First-principles data

HSE run on ordered CuS0.5Te0.5 (space group P-4m2, no. 115), +2.4% (100) biaxial strain finished: calculated E_g = 0.00 eV
B1WC run on ordered CdS0.25Te0.75 (space group Amm2, no. 38) finished: calculated E_g = 1.12 eV
AM05 run on In2SbGaAlAs5 (space group Cm, no. 8) finished: calculated E_g = 0.26 eV
r²SCAN run on chalcopyrite MgSiN2, +2% (001) biaxial strain finished: calculated E_g = 4.15 eV [expt.: unstrained MgSiN2 (Pna21): band gap 5.6 eV (X-ray emission and absorption)]
B3PW91 run on B20 RuGe (space group P213), +1% uniaxial strain along [110] (remark: doubtful) finished: calculated E_g = 0.97 eV [expt.: unstrained RuGe (B20 cubic, P213): band gap 0.15 eV (ceramic, electrical resistivity)]
HSE run on Mo2GaC MAX phase (space group P6_3/mmc, no. 194), +2% (0001) biaxial strain finished: calculated E_g = 0.00 eV [expt.: unstrained Mo2GaC (MAX phase, P63/mmc): band gap 0 eV (a metal, no gap)]
r²SCAN run on AuInAg2 (space group P4mm), on the lattice of AuInSn2 finished: calculated E_g = 0.00 eV
r²SCAN run on TaSbO (space group P2_1/c, no. 14) finished: calculated E_g = 0.00 eV
HSE run on Mg3Hg3Se2S4 (space group Cm, no. 8) finished: calculated E_g = 1.84 eV
DFT-LDA run on ScSb2S4Br (space group C2/m) finished: calculated E_g = 1.19 eV
HSE run on Pt5Ag3 (space group R-3m), on the lattice of Pt5Pd3 finished: calculated E_g = 0.00 eV
HISS run on Hf2GaO (space group R3m, no. 160) finished: calculated E_g = 0.00 eV
HSE run on β-Ca3N2 finished: calculated E_g = 1.70 eV [expt.: Ca3N2 (α, anti-bixbyite, Ia-3): band gap 1.55 eV]
HSE run on Ni3Ag2Bi (space group P-6m2, no. 187) finished: calculated E_g = 0.00 eV
HSE run on ordered Ge0.25Si0.75 (space group R3m, no. 160), -0.8% (0001) biaxial strain finished: calculated E_g = 1.03 eV
LAK run on Mg2SnPbPAs3 (space group P1, no. 1) finished: calculated E_g = 0.73 eV